Formula & Space group & Case & measured & Method & Remark & Result \\
\hline
ordered AlP$_{0.875}$As$_{0.125}$ & Pmm2 & -1% uniaxial strain along [010] & - & GGA-PBE & - & electron effective mass 0.32 electron masses \\
rutile TiO$_{2}$ & - & +1.5% shear strain between [001] and [100] & - & Buckingham (force field) & - & energy relative to the unstrained cell 0.873 meV/atom; shear stress 1.841 GPa \\
AgCuPdSn & Pm & -1.2% biaxial strain in the (100) plane & - & SevenNet-0 (machine-learned potential) & - & energy relative to the unstrained cell 1.455 meV/atom; mean in-plane stress, positive in tension -1.164 GPa \\
H$_{2}$MnO$_{2}$ & - & nanosheet & - & GGA-PBEsol & - & largest spin moment on one atom 4.485 μB \\
LiInS$_{2}$ & Pna2$_{1}$ & +0.75% shear strain between [100] and [010] & - & GGA-PBE & - & lowest optical phonon at the zone centre (negative if imaginary) 55.57 cm⁻¹ \\
CdSiSeTe$_{2}$ & - & nanosheet, -1% uniaxial strain in its plane, at right angles to a shortest lattice vector & - & MACE-MPA-0 (machine-learned potential) & - & energy relative to the unstrained cell -1.080 meV/atom; uniaxial stress, positive in tension -0.540 N/m \\
ordered Ta$_{0.5}$Nb$_{0.5}$Si & R-3m & at 20 GPa & - & GGA-PBEsol & - & change in volume -9.438 % \\
BaSb$_{2}$ & P2$_{1}$/m & +3% biaxial strain in the (001) plane, other dimensions held & - & GGA-PBEsol & - & density of states within about 0.2 eV of the Fermi level 0.162 states/eV per atom; energy relative to the unstrained cell 15.50 meV/atom; mean in-plane stress, positive in tension 2.318 GPa \\
SrCaNCl & R3m & +3.6% biaxial strain in the (0001) plane, other dimensions held & - & PET-OMAD-S (machine-learned potential) & - & energy relative to the unstrained cell 21.52 meV/atom; mean in-plane stress, positive in tension 4.407 GPa \\
Pd$_{2}$Co$_{3}$Si$_{10}$ & R-3m & - & - & PET-OMat-S (machine-learned potential) & - & elastic constant C44 45.78 GPa \\
Ta$_{2}$W$_{2}$CN & P2/m & +1.5% uniaxial strain along [100] & - & r²SCAN & - & volume 13.0 Å³ per atom \\
C40 NbSi$_{2}$ & P6$_{4}$22 & +3% uniaxial strain along [1-100] & unstrained NbSi2 (P6222): volume = 14.60 Å³/atom (diffraction) & GGA-PBEsol & - & volume 14.7 Å³ per atom \\
ordered LuTa$_{0.5}$Nb$_{0.5}$O$_{4}$ & P2 & -1.5% uniaxial strain along [100] & - & MACE-MPA-0+D3(BJ) (machine-learned potential) & - & energy relative to the unstrained cell 2.323 meV/atom; uniaxial stress, positive in tension -4.159 GPa \\
SrPbTi2O6 & I-42m & - & Pb0.5Sr0.5TiO3 (alloy): optical gap = 3.55 eV (film) & vdW-DF2 & - & computed band gap 1.97 eV \\
PbCdO$_{2}$ & P4/nmm & - & - & WC & doubtful & hole mass (harmonic mean over directions) 0.953 m_e \\
ordered MnSe$_{0.5}$Te$_{0.5}$ & C222 & +2% uniaxial strain along [001], other dimensions held & - & MACE-MPA-0+D3(BJ) (machine-learned potential) & doubtful & energy relative to the unstrained cell 1.933 meV/atom; uniaxial stress, positive in tension 1.096 GPa \\
ordered InGa$_{0.5}$Al$_{0.5}$S$_{3}$ & R3 & - & - & RPBE & - & formation energy -0.67 eV per atom \\
CrVO3 & R32 & - & - & WC & - & largest spin moment on one atom 2.164 μB \\
CoIrSi$_{2}$ & P2$_{1}$ & - & - & MACE-MPA-0 (machine-learned potential) & - & formation energy -0.60 eV per atom \\
Al2InN3 & P-3m1 & - & - & GGA-PBEsol & - & computed smallest direct gap 2.913 eV \\
B20 CoGe & P2$_{1}$3 & at 20 GPa & CoGe (P213) at ambient pressure: band gap = 0 eV (metallic, no gap) & DFT-LDA & - & computed band gap 0.00 eV \\
MoAl & Cmme & - & - & r²SCAN & - & density of states within about 0.2 eV of the Fermi level 0.611 states/eV per atom; mean Fermi velocity 4.971 10⁵ m/s \\
ordered GaSb$_{0.25}$As$_{0.75}$ & I-42m & - & GaSb0.25As0.75 (alloy, F-43m): band gap = 1.08 eV (film, 300 K, photoemission) & r2SCAN+D3(BJ) & - & computed smallest direct gap 0.331 eV \\
Y$_{2}$GaVO$_{7}$ & Cm & - & - & SevenNet-l3i5 (machine-learned potential) & - & volume 14.9 Å³ per atom \\
TiGe$_{2}$O$_{6}$ & C2 & -2% biaxial strain in the (010) plane & - & GGA-PBE & doubtful & hole mass (harmonic mean over directions) 4.494 m_e \\
ordered In$_{0.6}$Al$_{0.4}$Sb & I-4m2 & - & - & AM05 & - & volume 32.8 Å³ per atom \\
TaWMo2C4 & P-6m2 & +3% uniaxial strain along [1-100] & - & GGA-PBEsol & - & mean transverse strain -1.262 % \\
NiAsVO$_{5}$ & C2/c & - & - & r²SCAN & - & largest spin moment on one atom 1.870 μB \\
MoCo$_{3}$ & Pm-3m & - & MoCo3 (P63/mmc): volume = 11.69 Å³/atom (diffraction) & PET-OMat-S (machine-learned potential) & - & volume 11.5 Å³ per atom \\
SnReS4 & P3m1 & - & - & rev-vdW-DF2 & - & lattice constant a 3.525 Å; lattice constant c 11.45 Å; density 5.837 g/cm³; mean distance to the nearest neighbour 2.491 Å \\
Cu$_{2}$VN$_{2}$Br & P-6m2 & - & - & SevenNet-l3i5 (machine-learned potential) & - & formation energy 0.02 eV per atom \\
La2Mn3Ir3Ge4 & P2/m & +1.5% biaxial strain in the (001) plane & - & GGA-PBEsol & - & lattice constant a 5.546 Å; lattice constant b 7.789 Å; lattice constant c 5.458 Å; density 10.58 g/cm³; mean distance to the nearest neighbour 2.611 Å; shortest distance from Ge to its first shell of neighbours 2.485 Å \\